First-principles data

Task: estimate the PET-OMAD-S (machine-learned potential) result for AlBP₂ (space group C2/m, no. 12) (remark: doubtful: it includes the strain energy of another functional's geometry).
Answer: E_form -0.21 eV/atom

Task: estimate the DFT-PBE result for Au₃In₄Sn₂ (space group P3̄m1, no. 164).
Answer: electronic density of states near the Fermi level (within about 0.2 eV) 0.357 states/eV per atom

Experiment gives TiO2 (Pbcn) a = 4.531, b = 5.501, c = 4.906 Å (powder, on the paper's own axes) and a density of 4350 kg/m³ (α-PbO2 type, theoretical density from unit cell).
Q: What does DFT (r2SCAN) give for TiO2-II (space group Pbcn)?
A: The lattice constant a is 4.546 angstrom, the unit-cell parameter b is 5.513 angstrom, the lattice parameter c is 4.894 angstrom, the density is 4.325 g/cm3 and the average nearest-neighbour interatomic distance is 1.869 angstrom.

Q: What does HSE06@PBE give for ordered W₀.₂₅Mo₀.₇₅Se₂ (space group Pmm2, no. 25)?
A: The calculated bandgap energy is 1.33 eV.